DFT results

[HSE06] LiIO3 in P63: calculated Eg (direct) = 5.22 eV, calculated band gap with SOC = 5.04 eV [observed: band gap 4.37 eV (room-temperature experimental gap)]
[r2SCAN+rVV10] CsTlHgF6 in Pmmm, no spin: calculated Eg (direct) = 3.05 eV
[r2SCAN+rVV10] VOF2·H2O in #8: calculated Eg (direct) = 1.87 eV
[HSE06] Na6(C2)(CN2)2 in C2/m: calculated Eg (direct) = 4.72 eV
[HSE06] germanane (GeH) in P63mc: calculated Eg (direct) = 1.78 eV
[HSE06] La3Au3Sb4 in #220: calculated Eg (direct) = 1.05 eV [observed: smallest direct gap 0.7 eV (polycrystal, optical reflectivity)]
[HSE06] YbLu2F8 in #8: calculated Eg (direct) = 3.24 eV
[PBE] Rb4Pb4Sn5 in #79: calculated Eg (direct) = 1.10 eV
[HSE06] PtGeSe in #29: calculated Eg (direct) = 1.54 eV
[HSE06] LiCu3HfS4 in #215: calculated Eg (direct) = 3.21 eV, ρ = 4.69 g cm⁻³, decomposition energy ΔEd (compound minus competing phases) = 6 meV atom⁻¹
[HSE06] Rh2TaSbO8 in #44: calculated Eg (direct) = 2.16 eV
[r2SCAN] LiCrGeO4 in Imma: calculated Eg (direct) = 3.09 eV
[HSE06] CsKAu2 in #225: calculated Eg (direct) = 1.60 eV
[HSE06] Li2PdI6 in #162: calculated Eg (direct) = 0.72 eV
[r2SCAN+rVV10] diantimony trioxide in #36: calculated Eg (direct) = 3.18 eV [observed: Sb2O3 (Pccn): optical gap 3.32 eV (taking the transition as direct, at an unstated temperature, by diffuse reflectance, on a powder)]
[HSE06] Cs2AgPtCl5 in P4/mmm: calculated Eg (direct) = 2.68 eV